{"compound": "CsCl-type ScAg", "method": "r²SCAN+D4", "formation energy per atom [eV per atom]": -0.26, "measured": "formation enthalpy -52.5 kJ/mol, or -0.272 eV/atom"}
{"compound": "Na2WO4", "space_group": "No. 227", "method": "r²SCAN+D3", "formation energy per atom [eV per atom]": -2.36, "measured": "formation enthalpy -369 kcal/mol (298 K)"}
{"compound": "beryl (Be3Al2Si6O18)", "method": "HSE06", "formation energy per atom [eV per atom]": -2.96, "measured": "formation enthalpy -3.2188 eV/atom (beryl, 298 K)"}
{"compound": "LiMgVO4", "space_group": "No. 63", "method": "PBE0", "formation energy per atom [eV per atom]": -2.62}
{"compound": "PtAs2", "space_group": "No. 205", "method": "r²SCAN-L", "formation energy per atom [eV per atom]": -0.51, "measured": "formation enthalpy -176 kJ/mol, or -0.607 eV per atom (give or take 0.051, at 298 K, from decomposition pressures by torsion effusion)"}
{"compound": "GdSi", "space_group": "No. 62", "method": "BEEF-vdW, with its ensemble's spread", "formation energy per atom [eV per atom]": -0.77}
{"compound": "cubic Nb3Sn", "method": "r²SCANh", "formation energy per atom [eV per atom]": -0.27, "measured": "NbSn0.3333 (alloy, Pm-3n): formation enthalpy -21.59 kJ/mol (298 K, Knudsen effusion mass spectrometry at high temperature)"}
{"compound": "CaAlSiN3", "space_group": "No. 9", "method": "SCAN", "formation energy per atom [eV per atom]": -1.55}